DFT results

| crystal | symmetry | case | functional | remark | result | measured |
|---|---|---|---|---|---|---|
| GaAl3O6 | P-1 | - | r²SCAN | - | theoretical density 4.66 g/cm^3; E_hull (compound itself excluded from the hull) 13 meV atom⁻¹; cohesive energy E_c 6.06 eV per atom | - |
| AlPO4 | Imma, No. 74 | - | HSE | - | computed band gap 7.19 eV | AlPO4 (phase not stated): optical gap 8.1 eV |
| NiMgLaN3 | P4/nmm, No. 129 | - | r²SCAN | the magnetic order is undecided | maximum atomic magnetic moment μ_max 0.76 μ_B; J_s 0.16 T; unsigned degree of spin polarisation at E_F 14 %; energy of the lowest non-ferromagnetic order relative to the ferromagnetic state 0.0 meV per magnetic atom | - |
| RuO2 | I4/m, No. 87 | - | r²SCAN | - | heat of formation -1.05 eV per atom | RuO2 (P42/mnm): formation enthalpy -305.1 kJ/mol (298 K, Kubaschewski thermochemical tables) |
| Mn2SiO4 | Fddd, No. 70 | gap: HSE06, wavelength: 589, thickness: 500 | r²SCAN | - | computed Kane energy at the minimum direct band gap 0.00 eV | - |
| Fe17CoMg6O31N | P1, No. 1 | - | r²SCAN | - | bulk elastic modulus 178 GPa | - |
| VIrBi2Te6 | Pmn2_1, No. 31 | - | r2SCAN+rVV10 | the magnetic order is undecided | net magnetization 0.20 μB per atom | - |
| ordered SnSe0.125S0.875 | R3, No. 146 | - | r2SCAN+rVV10 | - | elastic shear modulus 9 GPa; modulus of elasticity in tension 24 GPa | - |